| Formula | Symmetry | Case | experiment | Functional | Result |
|---|---|---|---|---|---|
| CuPb2As3 | Cc | - | - | PET-MAD-S 1.6 (machine-learned potential) | lowest optical phonon frequency at Γ (imaginary shown as negative) 37.14 cm^-1 |
| NaScSe2 | P-3m1 | - | - | GGA-PBEsol | mean atomic volume 22.7 A^3/atom |
| Mg6HgS6Se | R3m | - | - | GGA-PBEsol | conduction-band effective mass 0.22 m₀ |
| MgSO4 | I-4 | - | MgSO4 (Pnma): volume = 11.39 Å³/atom (300 K, diffraction) | GGA-PBEsol | mean atomic volume 17.2 A^3/atom |
| Sr2Zn2BiSbF2 | P4mm | - | - | BLYP | heat of formation -1.86 eV per atom |
| Ir2CuAl4 | R-3m | under +2.25% shear between [1-100] and [11-20] | - | r²SCAN | electronic DOS in a window of about ±0.2 eV centered on the Fermi energy 0.234 states/eV per atom; E_strained − E_unstrained 1.910 meV/atom; shear component of the stress tensor 1.872 GPa |
| SrPtF | R-3m | - | - | PET-MAD-S 1.6 (machine-learned potential) | bulk modulus B 92 GPa |
| tetragonal tungsten(VI) oxide | P4/nmm | under +1.5% shear between [001] and [110] | - | r²SCAN | lowest optical phonon frequency at Γ (imaginary shown as negative) -171.9 cm^-1 |
| Cd4MgHgSe5Te | Cm | - | - | WC | conduction-band effective mass 0.04 m₀ |
| Ti4CuGa | I422 | - | - | r²SCAN | electronic DOS in a window of about ±0.2 eV centered on the Fermi energy 1.248 states/eV per atom; intraband plasma frequency ωp (isotropic average) 2.621 eV; basal-plane Drude plasma energy ħω_p 2.239 eV; c-axis unscreened plasma energy 3.254 eV; product of resistivity and electron mean free path, averaged over directions 13.36 10⁻¹⁶ Ω m²; in-plane ρ0 × λ (⊥ c) 15.36 10⁻¹⁶ Ω m² |
| MgCdSSe | Pmm2 | - | - | GLLB-SC | theoretical band gap 3.16 eV |
| Mg3ZnS4 | P-43m | - | - | HLE16 | mean clamped-ion dielectric constant 3.496; n_avg (long-wavelength limit, mean over directions) 1.870; optical birefringence (extraordinary minus ordinary) 0.000 |